Simulation summary

- orthorhombic Fe1 O8 Ru1 Sr4 [Cmmm, #65], neutral oxygen interstitial, supercell of 28 atoms: DFT (PBEsol) near-Fermi-level density of states (DOS, window half-width ≈ 0.4 eV) 0.373 states/eV per atom, spin polarization around the Fermi energy -35.73 %, net spin magnetization integrated over the cell 10.33 μ_B, maximum local spin moment 2.178 μ_B
- monoclinic Br4 Hg1 Tl2 [C2/m, #12]: TASK (remark: doubtful) hole effective mass m_h* harmonically averaged over directions 1.502 mₑ
- monoclinic Ni5 Pt7 [P2/m, #10], neutral vacant nickel site (next to 6 Ni and 6 Pt), supercell of 24 atoms: PBEsol+DMFT largest paramagnetic-state d-shell local moment at long times 0.378 μ_B, largest instantaneous d-shell moment m_inst 1.076 μ_B
- MnCu4In [P63mc], neutral Cu-on-Mn antisite, 36-atom cell, from the pure elements: MACE-MPA-0 (machine-learned potential) formation energy E_f 0.19 eV
- trigonal Mo1 Ta2 Ti6 [P-3, #147]: DFT (PBEsol) elastic tensor component C33 262.3 GPa, elastic tensor component C44 33.37 GPa, Hill-averaged Poisson ratio 0.365, polycrystalline P-wave velocity 4.909 km/s, isotropic aggregate V_S 2.263 km/s, elastic-constant Debye temperature T_D 297.4 K
- monoclinic NaSbS2 [C2/c]: HSEsol calculated band gap E_g 1.52 eV; vs measured: band gap = 1.73 eV (monoclinic, powder, 300 K, UV-Vis diffuse reflectance)
- hexagonal Nb3 Te4 [P63/m, #176], lead substituting for niobium, 1 in every 12 substituted: r²SCAN+rVV10+SOC near-Fermi-level density of states (DOS, window half-width ≈ 0.4 eV) 0.420 states/eV per atom
- monoclinic In1 Pt2 Sr2(100) surface [C2/c, #15], d_slab = 9.9 Å: r²SCAN+D3(BJ)-ATM WF 2.76 eV
- LN-type zinc metastannate, rhenium substituting for zinc, 1 in every 8 substituted: HISS (remark: doubtful: differences from other cells or methods may come from unequal k-meshes, smearings or other settings) maximum local spin moment 1.820 μ_B
- Sc2InAl3N6 [Pmm2]: hybrid DFT (HSE06) calculated largest energy gap near the Fermi level 2.459 eV, calculated energy gap between occupied and unoccupied states 2.459 eV
- tetragonal yttrium oxychloride [P4/nmm, #129], neutral vacant chlorine site, 24-atom supercell, referenced to the pure elements: DFT (PBEsol) formation energy E_f 4.10 eV
- triclinic Pt2 S4 Te2 V1 [P-1, #2], neutral tellurium on the vanadium site, supercell of 36 atoms: r²SCAN+D3(BJ) near-Fermi-level density of states (DOS, window half-width ≈ 0.4 eV) 0.205 states/eV per atom, spin polarization around the Fermi energy 44.24 %, net spin magnetization integrated over the cell 4.994 μ_B, maximum local spin moment 1.823 μ_B
- tetragonal Cr1 Fe2 Rh1 [I4/mmm, #139]: PBEsol+DMFT largest paramagnetic-state d-shell local moment at long times 0.941 μ_B, largest instantaneous d-shell moment m_inst 2.245 μ_B, effective mass enhancement 2.041
- rhombohedral Hf1 Mg1 Sc2 [R-3m, #166]: DFT (PBEsol) formation energy from the elements 0.01 eV per atom
- tetragonal Cu1 In1 Pd2 [I4/mmm, #139], neutral copper on the indium site, supercell of 32 atoms: r²SCAN+SOC near-Fermi-level density of states (DOS, window half-width ≈ 0.4 eV) 0.265 states/eV per atom
- tetragonal Ca1 Fe1 Ge2 Ir1 [I-4m2, #119]: SOGGA (remark: doubtful: it includes the strain energy of another functional's geometry) formation energy from the elements -0.51 eV per atom
- tetragonal Cu2 Hf1 Pd5(100) surface [I4/mmm, #139], d_slab = 8.0 Å: hybrid DFT (HSE06) near-Fermi-level density of states (DOS, window half-width ≈ 0.2 eV) 0.146 states/eV per atom
- MnCo2Ge [I4/mmm]: DFT (r2SCAN) near-Fermi-level density of states (DOS, window half-width ≈ 0.4 eV) 0.373 states/eV per atom, spin polarization around the Fermi energy 59.03 %, VRH shear modulus G 107.6 GPa, Young's modulus (Voigt–Reuss–Hill average) 276.0 GPa, elastic tensor component C11 378.9 GPa, elastic tensor component C12 90.17 GPa
- monoclinic Pt2 S1 Se7 V2 [Pm, #6], iodine substituting for selenium (site 2 of 7), 1 in every 14 substituted: HISS net spin magnetization integrated over the cell 5 μ_B, maximum local spin moment 1.688 μ_B
- tetragonal Co3 Ni1 Pt4(100) surface [I4/mmm, #139], d_slab = 9.4 Å: DFT (PBEsol) magnetization M 1.01 μB per atom
- tetragonal Au1 Co2 Te4 [I41/amd, #141], aluminum substituting for cobalt, 1 in every 8 substituted: DFT (PBEsol) lattice parameter along the a axis 7.694 Å, cell length c 10.89 Å, average nearest-neighbor distance at the 6-coordinate dopant site 2.717 Å, relative change in volume per atom 2.509 %
- rhombohedral Ge1 S3 Se3 Y8 [R-3m, #166], neutral sulfur interstitial, supercell of 30 atoms: DFT (r2SCAN) near-Fermi-level density of states (DOS, window half-width ≈ 0.4 eV) 0.379 states/eV per atom
- cubic Ir3 Rh1 [Pm-3m, #221]: HSE03 (remark: doubtful) average electron speed at the Fermi level 6.584 10⁵ m/s
- Ti12Al3CdP2 [P-6]: DFT (PBEsol) near-Fermi-level density of states (DOS, window half-width ≈ 0.4 eV) 1.058 states/eV per atom, excess enthalpy over a mechanical mixture of P-62m Ti6Cd2P and P-62m Ti6Al2P 4.120 meV/atom